At the PBE0 level, Al₄PAs₃ [P4̄m2] (under biaxial strain of +3% in the (001) plane) shows a theoretical E_gap of 2.60 eV. According to vdW-DF-C09, La₂Au₃Ag [Pmm2] has a theoretical E_gap of 0.00 eV. At the BEEF-vdW level, Ga₂O₃ [R3m] shows a theoretical E_gap of 1.72 eV. In experiments on Ga2O3 (C2/m), the band gap is 4.8 eV. At the hybrid DFT (HSE06) level, MgSn₂Bi₂ [Cmc2₁] (cell parameters taken from MgSn₂Sb₂) shows a theoretical E_gap of 0.00 eV. At the HSE12s level, Nb₈TeS₃ [I4mm] shows a theoretical E_gap of 0.00 eV. At the DFT (LDA) level, CaCu₂Sn₂ [C2/m] (-1.5% strain along the [001] axis, no transverse cell relaxation) shows a theoretical E_gap of 0.00 eV. At the DFT-PBEsol level, Rh₂ZnGe [P4/mmm] shows a theoretical E_gap of 0.00 eV. According to hybrid DFT (HSE06), Ca₄N₂HCl [R3̄m] has a theoretical E_gap of 3.23 eV. At the hybrid DFT (HSE06) level, Ca₂Ge₂Te₃Se [Pm] shows a theoretical E_gap of 2.03 eV. At the DFT (LDA) level, InTe [Fm3̄m] (under biaxial strain of +2.4% in the (111) plane, other dimensions fixed) shows a theoretical E_gap of 0.00 eV. In the lab, unstrained InTe (tetragonal TlSe-type, I4/mcm) shows a band gap of 0.4 eV (77 K, scanning tunnelling spectroscopy). At the WC level, BaCe₂Se₃ [P3̄m1] shows a theoretical E_gap of 0.00 eV. According to HSE06@PBE, RbAsH₂ [Imm2] has a theoretical E_gap of 2.33 eV.